Calculated properties

When ordered Hf0.75Ti0.25N (space group Pm-3m, No. 221) is calculated with DFT-PBE, the lattice parameter along the a axis is 4.486 Å, the mass per unit volume is 11.76 g/cm³ and the mean nearest-neighbour distance is 2.243 Å.

We ran DFT-r2SCAN on a two-dimensional crystal of ordered Hf0.6Zr0.4S2 and found that its lattice parameter along the a axis is 3.660 Å, its lattice parameter b is 31.69 Å, its mean nearest-neighbour distance is 2.546 Å, its thickness between the outermost atoms is 2.892 Å, its shortest Hf nearest-neighbour distance is 2.539 Å and its maximum first-shell Hf–neighbour separation r_max is 2.545 Å.

When orthorhombic tridymite (silicon(IV) oxide) (space group C222_1, No. 20) (uniaxially strained by +0.5% along [100]) is calculated with DFT-PBE, the lattice parameter along the a axis is 5.058 Å, the lattice parameter b is 8.904 Å, the unit-cell parameter c is 8.391 Å, the mass per unit volume is 2.112 g/cm³, the mean nearest-neighbour distance is 1.621 Å and the shortest Si nearest-neighbour distance is 1.616 Å. When SiO2 (C2221) is measured, a = 5.034, b = 8.755, c = 8.212 Å (diffraction, on the paper's own axes). When unstrained SiO2 (α-tridymite, C2221) is measured, the density is 2.26 g/cm³ (natural mineral).

When tetramanganese nitride (space group P-43m, No. 215) is calculated with DFT-PBEsol (remark: doubtful), the lattice parameter along the a axis is 3.699 Å, the mass per unit volume is 7.670 g/cm³ and the mean nearest-neighbour distance is 1.786 Å. Measurements on Mn4N (Pm-3m) find a density of 6.76 g/cm³ (X-ray).

We ran DFT-PBE on cubic SrHfO3 (space group Pm-3m) and found that its lattice parameter along the a axis is 4.139 Å, its mass per unit volume is 7.358 g/cm³ and its mean nearest-neighbour distance is 2.241 Å. In experiments on it, a = 4.08 Å (E2_1 (perovskite type)). In experiments on SrHfO3 (orthorhombic perovskite, Pnma), the density is 7.6 g/cm³.

When SnSb2S2Te2 (space group R3m, No. 160) is calculated with rev-vdW-DF2, the lattice parameter along the a axis is 4.184 Å, the unit-cell parameter c is 38.49 Å, the mass per unit volume is 5.819 g/cm³ and the mean nearest-neighbour distance is 2.877 Å.

We ran DFT-PBE on LaLuAl2O6 (space group I-42m, No. 121) (external pressure of 6 GPa) and found that its lattice parameter along the a axis is 5.227 Å, its unit-cell parameter c is 7.495 Å, its mass per unit volume is 7.522 g/cm³, its mean nearest-neighbour distance is 1.981 Å, its shortest La nearest-neighbour distance is 2.467 Å and its maximum first-shell La–neighbour separation r_max is 2.854 Å.

When Hf2ZrTiO8 (space group P-42m, No. 111) ((001) plane strained biaxially by -1.5%) is calculated with DFT (LDA), the lattice parameter along the a axis is 4.911 Å, the unit-cell parameter c is 5.054 Å, the mass per unit volume is 8.502 g/cm³, the mean nearest-neighbour distance is 1.964 Å, the shortest Ti nearest-neighbour distance is 1.847 Å and the maximum first-shell Ti–neighbour separation r_max is 1.847 Å.

When bcc vanadium metal is calculated with DFT-PBEsol, the lattice parameter along the a axis is 2.968 Å, the mass per unit volume is 6.472 g/cm³ and the mean nearest-neighbour distance is 2.570 Å. As measured, it has a = 3.032 Å (polycrystal, from Archimedes density) and a density of 5.96 g/cm³ (bcc, 293 K).

We ran DFT-PBEsol on L10 PdZn (space group P4/mmm) and found that its lattice parameter along the a axis is 2.867 Å, its unit-cell parameter c is 3.342 Å, its mass per unit volume is 10.39 g/cm³ and its mean nearest-neighbour distance is 2.627 Å. Experimentally, it has a = 2.899, c = 3.346 Å (diffraction).

We ran DFT-PBEsol on TiSiO4 (space group C2) (+2% biaxial strain in the (001) plane) and found that its lattice parameter along the a axis is 5.705 Å, its lattice parameter b is 9.880 Å, its unit-cell parameter c is 8.884 Å, its mass per unit volume is 1.856 g/cm³, its mean nearest-neighbour distance is 1.671 Å and its shortest O nearest-neighbour distance is 1.613 Å.

When Mg3ZnS4 (space group C2/m) (-2.4% biaxial strain in the (010) plane) is calculated with DFT-r2SCAN, the lattice parameter along the a axis is 11.81 Å, the lattice parameter b is 3.706 Å, the unit-cell parameter c is 6.175 Å, the mass per unit volume is 3.326 g/cm³, the mean nearest-neighbour distance is 2.512 Å and the shortest Zn nearest-neighbour distance is 2.497 Å.

We ran DFT-PBE on NaAgPdH4 (space group I-4m2, No. 119) and found that its lattice parameter along the a axis is 5.157 Å, its unit-cell parameter c is 6.163 Å, its mass per unit volume is 4.891 g/cm³ and its mean nearest-neighbour distance is 1.870 Å.

When ScTaPt2Ga2 (space group Pmc21) is calculated with DFT-r2SCAN, the lattice parameter along the a axis is 4.064 Å, the lattice parameter b is 7.646 Å, the unit-cell parameter c is 6.333 Å, the mass per unit volume is 12.75 g/cm³ and the mean nearest-neighbour distance is 2.591 Å.

When ordered InP0.25As0.75 (space group Pmm2, No. 25) ((001) plane strained biaxially by +1.2%) is calculated with DFT-PBE, the lattice parameter along the a axis is 4.388 Å, the lattice parameter b is 8.789 Å, the unit-cell parameter c is 6.040 Å, the mass per unit volume is 5.098 g/cm³, the mean nearest-neighbour distance is 2.644 Å and the shortest P nearest-neighbour distance is 2.605 Å.

When CdZnSSe (space group P3m1, No. 156) (external pressure of 2 GPa) is calculated with DFT-PBE, the lattice parameter along the a axis is 4.055 Å, the unit-cell parameter c is 13.47 Å, the mass per unit volume is 5.003 g/cm³, the mean nearest-neighbour distance is 2.447 Å, the shortest Zn nearest-neighbour distance is 2.333 Å and the maximum first-shell Zn–neighbour separation r_max is 2.477 Å.

When ordered Ge1.5Si1.5N4 (space group R3, No. 146) ((0001) plane strained biaxially by +1.5%) is calculated with DFT-PBE, the lattice parameter along the a axis is 9.582 Å, the unit-cell parameter c is 5.758 Å, the mass per unit volume is 4.507 g/cm³, the mean nearest-neighbour distance is 1.787 Å, the shortest Ge nearest-neighbour distance is 1.841 Å and the maximum first-shell Ge–neighbour separation r_max is 1.886 Å.

When MgHgZnS3 (space group P3m1) is calculated with DFT-PBEsol, the lattice parameter along the a axis is 3.696 Å, the unit-cell parameter c is 9.101 Å, the mass per unit volume is 5.960 g/cm³ and the mean nearest-neighbour distance is 2.583 Å.

When Zr2Ni2In (space group P4/mbm, No. 127) is calculated with DFT-PBEsol, the lattice parameter along the a axis is 7.117 Å, the unit-cell parameter c is 3.302 Å, the mass per unit volume is 8.233 g/cm³ and the mean nearest-neighbour distance is 2.630 Å.

We ran DFT-PBE on HfZr3N4 (space group Cmmm) (+1.6% biaxial strain in the (010) plane) and found that its lattice parameter along the a axis is 6.586 Å, its lattice parameter b is 9.110 Å, its unit-cell parameter c is 3.289 Å, its mass per unit volume is 8.551 g/cm³, its mean nearest-neighbour distance is 2.269 Å and its shortest Zr nearest-neighbour distance is 2.278 Å.

When MoVP2I2 (space group P-6m2) (at 0.5 GPa) is calculated with rev-vdW-DF2, the lattice parameter along the a axis is 3.640 Å, the unit-cell parameter c is 12.26 Å, the mass per unit volume is 5.458 g/cm³, the mean nearest-neighbour distance is 2.545 Å, the shortest P nearest-neighbour distance is 2.240 Å and the maximum first-shell P–neighbour separation r_max is 2.381 Å.

We ran DFT-PBEsol on Sn3SiGe4 (space group P3m1) and found that its lattice parameter along the a axis is 4.215 Å, its unit-cell parameter c is 13.86 Å, its mass per unit volume is 5.252 g/cm³ and its mean nearest-neighbour distance is 2.531 Å.

When Rb3NiGe2O7 (space group C2/c, No. 15) is calculated with PBE+U, the lattice parameter along the a axis is 9.457 Å, the lattice parameter b is 17.00 Å, the unit-cell parameter c is 7.694 Å and the cell angle beta (conventional cell) is 127.0 °.

We ran DFT-PBE on HgZnSTe (space group Pmm2, No. 25) ((001) plane strained biaxially by +1.6%) and found that its lattice parameter along the a axis is 4.298 Å, its lattice parameter b is 4.402 Å, its unit-cell parameter c is 5.985 Å, its mass per unit volume is 6.242 g/cm³, its mean nearest-neighbour distance is 2.553 Å and its shortest Te nearest-neighbour distance is 2.664 Å.